{"formula": "orthorhombic BeCoP", "sg": "Pnma", "xc": "DFT-r2SCAN", "crystallographic density D_x [g cm⁻³]": 5.11, "E_coh per atom [eV atom⁻¹]": 4.07, "DOS(E_F) [per eV per atom]": 0.37}
{"formula": "triclinic BiNiO5As", "sg": "P-1", "lab value": "volume = 12.98 Å³/atom (diffraction)", "xc": "DFT-PBE", "average volume per atom [Å³/atom]": 13.6}
{"formula": "scheelite-type NaIO4", "case": "compare: mixture", "xc": "PBE against the same mixture", "PBE energy relative to the mixture of competing phases [meV/atom]": 129}
{"formula": "LaNi2P2", "sg": "I4/mmm", "xc": "DFT-r2SCAN", "ΔH_f [eV atom⁻¹]": -1.06}
{"formula": "rhombohedral Cr3Fe2O12", "sg": "R32", "xc": "r2SCAN+U", "maximum on-site magnetic moment [Bohr magnetons]": 3.98, "magnetization [T]": 0.00, "min(E_non-FM) − E_FM [meV per magnetic atom]": -4}
{"formula": "trigonal LuSrO2F", "sg": "P-3m1", "xc": "DFT-r2SCAN", "ΔH_f [eV atom⁻¹]": -3.70}
{"formula": "tetragonal Be2Ni2Mn", "sg": "P4mm", "xc": "DFT-r2SCAN", "crystallographic density D_x [g cm⁻³]": 6.55, "E_coh per atom [eV atom⁻¹]": 4.37, "DOS(E_F) [per eV per atom]": 0.45}
{"formula": "monoclinic Si2H6ICl", "sg": "Cm", "xc": "r2SCAN+D4", "ΔH_f [eV atom⁻¹]": -0.25}
{"formula": "cubic CrTe2", "sg": "Pa-3", "lab value": "CrTe2 (P-3m1): saturation moment per atom = 0.5667 μB", "xc": "DFT-r2SCAN", "remark": "the magnetic order is undecided", "net spin moment [Bohr magnetons per atom]": 0.00}
{"formula": "triclinic CrCs2I4", "sg": "P-1", "xc": "r2SCAN+rVV10", "ΔH_f [eV atom⁻¹]": -1.25}
{"formula": "monoclinic ordered AlAs0.25P0.75", "sg": "Pm", "xc": "HSEsol", "theoretical band gap [eV]": 2.36}
{"formula": "DyRh4In3", "sg": "P4/mmm", "xc": "DFT-r2SCAN", "crystallographic density D_x [g cm⁻³]": 11.12, "E_hull (compound itself excluded from the hull) [meV/atom]": -11, "DOS(E_F) [per eV per atom]": 0.22}
{"formula": "Rh2PtGa", "sg": "I4/mcm", "xc": "DFT-r2SCAN", "average volume per atom [Å³/atom]": 14.2}
{"formula": "trigonal Ni2Be4N3", "sg": "P-3m1", "xc": "DFT-PBE", "average volume per atom [Å³/atom]": 8.2}
{"formula": "monoclinic CrPSe3", "sg": "C2/m", "xc": "DFT-r2SCAN", "average volume per atom [Å³/atom]": 24.0}
{"formula": "monoclinic MnLi2F4", "sg": "C2/m", "xc": "PBE+U", "net spin moment [Bohr magnetons per atom]": 0.00}
{"formula": "LiAuS", "sg": "Cmcm", "xc": "r2SCAN+rVV10", "net spin moment [Bohr magnetons per atom]": 0.00}
{"formula": "Cu2CoCrO4", "sg": "P-3m1", "xc": "r2SCAN+U", "net spin moment [Bohr magnetons per atom]": 0.00}
{"formula": "orthorhombic InRhCa", "sg": "Pnma", "xc": "DFT-PBE", "average volume per atom [Å³/atom]": 22.3}
{"formula": "cubic GaCl", "sg": "Fm-3m", "xc": "r2SCAN+U+rVV10", "crystallographic density D_x [g cm⁻³]": 3.27}
{"formula": "tetragonal Th2O2NH", "sg": "P-4m2", "xc": "PBEsol, harmonic", "lowest non-acoustic phonon frequency at Γ using the PBEsol functional (negative values denote imaginary modes) [cm-1]": 78, "highest zone-centre vibrational frequency in PBEsol neglecting LO–TO splitting [cm-1]": 1074, "min ω_ph(q) over cell-doubling q (PBEsol, < 0 if imaginary) [cm-1]": 42, "most negative phonon frequency (PBEsol, 0 if no imaginary modes) [cm-1]": 0, "upper edge of the PBEsol phonon spectrum [cm-1]": 1087, "average phonon wavenumber in GGA-PBEsol [cm-1]": 409}
{"formula": "tetragonal MgBaGe", "sg": "P4/nmm", "lab value": "density = 4.54 g/cm³ (anti-PbFCl type, directly measured density)", "xc": "DFT-PBE", "crystallographic density D_x [g cm⁻³]": 4.45, "E_coh per atom [eV atom⁻¹]": 2.92, "DOS(E_F) [per eV per atom]": 0.10}
{"formula": "EuMgH4", "sg": "Cmc21", "xc": "DFT-r2SCAN", "crystallographic density D_x [g cm⁻³]": 4.27, "E_hull (compound itself excluded from the hull) [meV/atom]": -4, "E_coh per atom [eV atom⁻¹]": 2.69}
{"formula": "LiTaN2", "sg": "R-3m", "xc": "DFT-PBE", "theoretical E_g^dir [eV]": 1.94}